Calculated properties

Ag1 La1 S1 Sr1 Te2 [Cmcm] by BLYP (remark: doubtful: it includes the strain energy of another functional's geometry) => formation energy -1.5 eV/atom
Co8 Cu1 [I4/mmm] by DFT (PBEsol) => lowest optical phonon at the zone centre (negative if imaginary) 167.5 cm⁻¹
CoIrF6 [R-3] by DFT (PBEsol) => calculated band gap 0.0 eV
La3 Mn2 N3 P2 [I4/mmm] by PBEsol+DMFT => largest lasting moment of a d shell in the paramagnet 1.550 μB, largest instantaneous moment of a d shell 2.379 μB
ordered Al₀.₅Ga₀.₅Te [P4/nmm], -0.5% biaxial strain in the (001) plane by HSE06 hybrid DFT => energy relative to the unstrained cell 0.335 meV/atom, mean in-plane stress, positive in tension -0.608 GPa
Mo1 S2 Se2 W1 [P6̄m2] by DFT-LDA => calculated smallest direct gap 0.775 eV; vs measured: Mo1 S2 Se2 W1 (alloy, P63/mmc): optical gap 1.74 eV (nanostructure, UV-Vis absorbance)
Cr1 Pt7 [I4/mmm], -3% uniaxial strain along [001] by r2SCAN meta-GGA (remark: doubtful) => energy relative to the unstrained cell 7.713 meV/atom
C4 Cr4 Mo2 Nb1 Zr1 [I4mm], at 2.5 GPa by HISS => volume 11 Å³/atom
Ir1 Ti1 Zr1 [Imma] by MS-PBEl (remark: doubtful: it includes the strain energy of another functional's geometry) => formation energy -0.8 eV/atom
Ba1 Fe1 La2 O6 [R3̄] by rSCAN => net magnetic moment 0.2 μB/atom
Ni3 S1 Se1 Tl2 [R3m], on the lattice of Pd3Tl2SeS by MACE-MPA-0 (machine-learned potential) => shear modulus (Hill average) 8.63 GPa, Young's modulus (Hill average) 21.92 GPa, elastic constant C11 25.65 GPa, elastic constant C12 12.33 GPa, elastic constant C13 10.39 GPa, elastic constant C33 25.23 GPa
Ag1 Cu2 In1 Pd2 [P6̄m2], on the lattice of Ni2AgCu2In by PBEsol+DMFT => largest lasting moment of a d shell in the paramagnet 0.016 μB, largest instantaneous moment of a d shell 0.637 μB, mass enhancement of the quasiparticles 1.009